According to revPBE, C2 Hf1 Ta1 [P4/mmm] has an E_form of -0.85 eV/atom.

At the DFT (PBEsol) level, Co1 Pd1 Pt2 Si4 [Pm] shows a near-Fermi-level density of states (DOS, window half-width ≈ 0.2 eV) of 0.275 states/eV per atom.

At the WC level, Li1 Nb1 S3 [R-3] shows an effective mass of electrons of 0.80 mₑ.

According to DFT (PBEsol), Mg6 S1 Se3 Te2 [P3m1] has an effective mass of electrons of 0.21 mₑ.

At the r2SCAN meta-GGA level, monoclinic sodium nickel oxide ((001)-plane biaxial strain: -3.6%) shows an average volume per atom of 9.3 Å³ per atom. Measurements on unstrained NaNiO2 (C2/m) find a volume of 9.98 Å³/atom (diffraction).

According to DFT (PBEsol), Ca4 Mg7 Zn1 [Amm2] has an a-axis lattice constant of 9.710 angstrom, a lattice constant b of 6.157 angstrom, a unit-cell parameter c of 10.59 angstrom, a crystallographic density D_x of 2.077 g/cm^3, a mean NN distance of 3.134 angstrom and a minimum first-shell distance around Zn of 2.916 angstrom.

According to PET-OMat-S (machine-learned potential), Al4 Cu4 Pd1 Sn1 [Cm] ((001)-plane biaxial strain: +0.5%) has a strain energy per atom of 0.387 meV per atom and an average in-plane normal stress (+ tensile, − compressive) of 0.806 GPa.

According to revPBE+D3, an isolated sheet of arsenic telluride has a calculated direct band gap of 0.719 eV.

At the DFT (PBEsol) level, CuGaO2 [R3m] (+0.75% uniaxial strain along [11-20]) shows an average volume per atom of 11.9 Å³ per atom. Experiment gives unstrained CuGaO2 (R-3m) a volume of 11.32 Å³/atom (diffraction).

At the GFN1-xTB (tight binding) level, C4 Hf1 Si3 [R3m] (remark: doubtful) shows an effective mass of electrons of 2.74 mₑ.

At the r2SCAN meta-GGA level, Ge1 Si7 Sn2 [Imm2] shows an E_form of 0.11 eV/atom.

According to HSE06 hybrid DFT, Ag2 Cs2 Te4 Ti1 [P42/mcm] has a calculated direct band gap of 2.005 eV.